Computed values

Q: What does DFT (PBEsol) give for CaPb2Bi2 (P-3m1)?
A: The ρ_calc is 8.352 g/cm^3, the average distance from each atom to its closest neighbor is 3.245 Å, the a-axis length is 5.350 Å, the unit-cell edge length c is 6.996 Å and the avg. NN distance at the Pb site (4 neighbors) is 3.202 Å.

Task: estimate the r²SCAN+rVV10 result for Ba3HfTi2O9 (P4mm).
Answer: cell volume per atom 13 Å^3/atom

Task: estimate the PET-OMat-S (machine-learned potential) result for GeSi2N4 (I-42d).
Answer: ΔEf -0.7 eV per atom

Q: What does DFT (PBEsol) give for MnZn3SeTe3 (Amm2) (at 2 GPa)?
A: The distance from Te to its farthest first-shell neighbor is 2.655 Å and the ΔV/V is -3.470 %.

Q: What does EAM (force field) give for Fe4Co3Pd (P4/mmm) (remark: doubtful: it relaxed to a cell whose proportions differ from the given one's by over 8%)?
A: The elastic tensor component C44 is 117.4 GPa.

Task: estimate the DFT (PBE) result for a free-standing 2D crystal of NbW3S8 (+2.4% uniaxial strain along a shortest lattice vector, other dimensions held).
Answer: DOS near EF (about ±0.2 eV) 0.279 states/eV per atom

Task: estimate the PBE+D3(BJ) result for ordered Ga0.5Al0.5N (P3m1).
Answer: computed bandgap energy 2.5 eV

Task: estimate the WC result for WC-type NbN.
Answer: DOS near EF (about ±0.2 eV) 0.118 states/eV per atom

Task: estimate the DFT (LDA) result for NbMoS4 (Pmma) (at 2 GPa).
Answer: computed bandgap energy 0.0 eV

Task: estimate the DFT (LDA) result for ScTiBiAlO6 (R3) (+1.6% biaxial strain in the (0001) plane).
Answer: DOS near EF (about ±0.2 eV) 0.361 states/eV per atom and largest atomic spin magnetic moment 0.000 μB

Task: estimate the GW (G0W0 from PBE) result for AlAs (F-43m) (on the lattice of AlP).
Answer: computed bandgap energy 1.9 eV
Experiment gives unstrained AlAs (F-43m) a band gap of 2.16 eV.

Task: estimate the DFT (PBEsol) result for hexagonal Na3Sb (P63/mmc) (+2% uniaxial strain along [1-100]).
Answer: computed Eg^dir 0.381 eV
In the lab, unstrained Na3Sb (α, P63/mmc) shows a band gap of 1.1 eV.